HSE06@PBE run on Al3GaMg2O8 (No. 12), (100) biaxial strain, ε = -0.8% finished: calculated VBM–CBM gap = 5.6 eV
DFT (PBE) run on ZrSiO4 (zirconium silicate) (No. 13), P = 8 GPa finished: calculated VBM–CBM gap = 3.4 eV; vs experimental value: ZrSiO4 (I41/amd) at ambient pressure: band gap = 7.1 eV (estimate from synchrotron-excited luminescence spectra)